Crystal & Space group & System & Theory & Remark & Result & measured \\
\hline
L10 CoPt & P4/mmm & - & DFT (r2SCAN) & - & density of electronic states g(E) within roughly 0.2 eV on either side of the Fermi level 0.736 states/eV per atom; average band velocity magnitude at EF 4.694 10⁵ m/s; degree of spin polarisation around EF -59.60 %; largest on-site spin moment 2.139 μB & ordered moment 1.7 μB (for Co, on a powder) \\
PdPtFe₂ & Pmmm, no. 47 & with the lattice vectors of Fe₂PtNi & WC & - & density of electronic states g(E) within roughly 0.2 eV on either side of the Fermi level 0.621 states/eV per atom; average band velocity magnitude at EF 4.525 10⁵ m/s; degree of spin polarisation around EF -23.42 %; largest on-site spin moment 2.680 μB & - \\
NiCoSi₄ & R3̄m, no. 166 & +1% (0001) biaxial strain & PW91 & - & density of electronic states g(E) within roughly 0.2 eV on either side of the Fermi level 0.188 states/eV per atom & - \\
trinickel phosphide (Ni₃P) & Pm3̄m, no. 221 & - & MS2 & - & density of electronic states g(E) within roughly 0.2 eV on either side of the Fermi level 1.017 states/eV per atom; average band velocity magnitude at EF 2.188 10⁵ m/s & - \\
copper monoxide (CuO) & P4/nmm, no. 129 & - & DFT (LDA) & - & density of electronic states g(E) within roughly 0.2 eV on either side of the Fermi level 0.493 states/eV per atom; average band velocity magnitude at EF 4.766 10⁵ m/s & - \\
VWN₂ & P6₃/mmc, no. 194 & under uniaxial strain of +1.2% in the [112̄0] direction & DFT-PBE & - & density of electronic states g(E) within roughly 0.2 eV on either side of the Fermi level 0.279 states/eV per atom; E_strain 2.301 meV/atom; axial stress under uniaxial loading (tensile positive) 6.792 GPa & - \\
Cd₂Ru₂LaB & P4/mmm, no. 123 & +1.5% (001) biaxial strain & optB88-vdW & - & density of electronic states g(E) within roughly 0.2 eV on either side of the Fermi level 0.675 states/eV per atom; E_strain 5.272 meV/atom; direction-averaged in-plane stress σip (positive for tension) 3.066 GPa & - \\
AgMo & P6̄m2, no. 187 & - & PW91 & - & density of electronic states g(E) within roughly 0.2 eV on either side of the Fermi level 0.772 states/eV per atom; average band velocity magnitude at EF 5.808 10⁵ m/s & - \\
BaPd2CSe & P4mm & - & DFT-PBEsol & - & density of electronic states g(E) within roughly 0.2 eV on either side of the Fermi level 0.360 states/eV per atom & - \\
aluminium antimonide (AlSb) & P6₃/mmc, no. 194 & - & rSCAN & - & density of electronic states g(E) within roughly 0.2 eV on either side of the Fermi level 0.314 states/eV per atom; average band velocity magnitude at EF 8.492 10⁵ m/s & - \\
PbSiSb₂ & R3m, no. 160 & under 1 GPa pressure & rev-vdW-DF2 & doubtful: the k-mesh, or the interpolation on it, may be too coarse & density of electronic states g(E) within roughly 0.2 eV on either side of the Fermi level 0.384 states/eV per atom & - \\
ZrZnH₆ & R3̄m, no. 166 & under 10 GPa pressure & revPBE & doubtful & density of electronic states g(E) within roughly 0.2 eV on either side of the Fermi level 0.045 states/eV per atom & - \\
In2NP & P-6m2 & - & DFT (r2SCAN) & doubtful & density of electronic states g(E) within roughly 0.2 eV on either side of the Fermi level 0.111 states/eV per atom & - \\
SnGe₂ & P3m1, no. 156 & - & DFT-PBE & - & density of electronic states g(E) within roughly 0.2 eV on either side of the Fermi level 0.079 states/eV per atom & - \\
Al₂CuNi & P4/mmm, no. 123 & +4.5% (001) biaxial strain & DFT-PBEsol & - & density of electronic states g(E) within roughly 0.2 eV on either side of the Fermi level 0.266 states/eV per atom; average band velocity magnitude at EF 8.767 10⁵ m/s; E_strain 21.54 meV/atom; direction-averaged in-plane stress σip (positive for tension) 6.666 GPa & - \\
Ni₂CoHf₂Si₄ & Imm2, no. 44 & under 2.5 GPa pressure & DFT-PBE & - & density of electronic states g(E) within roughly 0.2 eV on either side of the Fermi level 0.665 states/eV per atom & - \\